Simulation summary

compound, symmetry, system, experiment, theory, remark, result
A15 V3Si, -, +1% equibiaxial strain in (111), "unstrained V3Si (Pm-3n): a = 4.71 Å, density 5.67 g/cm³ (X-ray)", DFT-r2SCAN, -, lattice constant a 4.692 Å; density 5.818 g/cm³; mean distance to the nearest neighbour 2.415 Å; shortest distance from Si to its first shell of neighbours 2.622 Å; longest distance from Si to its first shell of neighbours 2.624 Å; strain normal to the (111) plane -1.082 %
NaGe2N3, Cmc21, -2.25% uniaxial strain along [010], -, r2SCAN+D3(BJ)-ATM, -, volume 12.0 Å³/atom
nickel zinc carbide Ni7Zn5C3, "Pmma, orthorhombic", -, -, DFT-PBE, -, magnetic moment 0.00 μB/atom
In2O2ClBr, "Pmm2, orthorhombic", -, -, PBE+D3(BJ), -, volume 20.8 Å³/atom
CuAu-ordered GaP0.5As0.5, -, uniaxial [001] strain of +1%, "GaP0.5As0.5 (alloy, F-43m): smallest direct gap 2.04 eV (polycrystal, 1e+17 carriers per cm³, 300 K, electroreflectance)", PBE+D3(BJ), -, theoretical smallest direct gap 0.912 eV
Ga2AsBi, P-4m2, -0.75% biaxial strain in the (110) plane, -, AM05, -, "energy relative to the unstrained cell 0.676 meV/atom; mean in-plane stress, positive in tension -0.591 GPa"
PbSi3C2Ge2, "P3m1, trigonal", -, -, GFN1-xTB (tight binding), -, lowest optical phonon at the zone centre (negative if imaginary) 46.55 cm⁻¹
CuCoAl2 intermetallic, "Fm-3m, cubic", -, -, DFT-PBE, -, "elastic constant C44 109.5 GPa; Drude plasma energy (mean over directions) 6.099 eV; resistivity times mean free path, ρλ (mean over directions) 8.017 10⁻¹⁶ Ω m²; Poisson's ratio (Hill average) 0.311; longitudinal speed of sound in a polycrystal 6.284 km/s; transverse speed of sound in a polycrystal 3.288 km/s"
B-Ta2O5, "C2/c, monoclinic", -, "Ta2O5 (phase not stated): formation enthalpy -2047 kJ/mol, or -3.0308 eV/atom (298 K)", LAK, doubtful: it includes the strain energy of another functional's geometry, formation energy -3.22 eV/atom
ordered In0.5Ga0.5N, "P-4m2, tetragonal", -, -, DFT (LDA), -, shear modulus (Hill average) 77.15 GPa; Young's modulus (Hill average) 201.1 GPa; elastic constant C11 300.0 GPa; elastic constant C12 66.82 GPa; elastic constant C13 141.2 GPa
La2SSe2, "P-6m2, hexagonal", -1.5% equibiaxial strain in (10-10), -, HSE06@PBE, -, theoretical smallest direct gap 2.598 eV
ZnMgSi4O10, "Amm2, orthorhombic", -, -, DFT-PBE, -, formation energy -2.37 eV/atom
Mn3Fe2Ni5 intermetallic, "P4/mmm, tetragonal", -0.75% equibiaxial strain in (001), -, DFT-PBE, -, strain normal to the (001) plane 1.051 %
ordered Sn0.5Si0.5O2, "Pc, monoclinic", +3% equibiaxial strain in (001), -, DFT-r2SCAN, -, volume 17.9 Å³/atom
ScInAlN3, Imm2, -0.5% uniaxial strain along [001], -, SevenNet-l3i5 (machine-learned potential), -, "energy relative to the unstrained cell 0.247 meV/atom; uniaxial stress, positive in tension -1.422 GPa"
TiO2(B), -, -, TiO2 (P42/mnm): volume 10.39 Å³/atom (diffraction), Buckingham (force field), -, volume 11.9 Å³/atom
GaZnPS, "R3m, rhombohedral", -0.5% equibiaxial strain in (0001), -, DFT-PBEsol, without LO-TO splitting, highest zone-center phonon 376 cm-1
tetradymite-type Sb2SeTe2, "R-3m, rhombohedral", "+2.25% equibiaxial strain in (0001), other strain components zero", -, PBE+D3(BJ), -, mean distance to the nearest neighbour 3.015 Å; shortest distance from Sb to its first shell of neighbours 3.012 Å; longest distance from Sb to its first shell of neighbours 3.026 Å
CuAu-ordered InGaSb2, P-4m2, "+2% biaxial strain in the (001) plane, other dimensions held", -, DFT-PBEsol, -, lowest optical phonon at the zone centre (negative if imaginary) 45.53 cm⁻¹
sodium palladium manganese oxide Na3PdMnO4, "Cmcm, orthorhombic", -, -, DFT-r2SCAN, -, largest spin moment on one atom 3.610 μB
YBe2N2Cl, "P-6m2, hexagonal", +1.6% equibiaxial strain in (0001), -, PET-OMat-S (machine-learned potential), -, volume 12.3 Å³/atom
α-Si3N4, P31c, +0.5% biaxial strain in the (0001) plane, -, PET-MAD-S 1.6 (machine-learned potential), -, "energy relative to the unstrained cell 0.770 meV/atom; mean in-plane stress, positive in tension 2.351 GPa"
tantalum vanadium sulfide Ta3VS10, "Pmm2, orthorhombic", -, -, DFT-r2SCAN, -, density of states within about 0.4 eV of the Fermi level 0.407 states/eV per atom
ordered GaAs0.8Sb0.2, "Imm2, orthorhombic", +1.5% equibiaxial strain in (010), -, DFT-PBEsol, doubtful, energy relative to the unstrained cell 4.261 meV/atom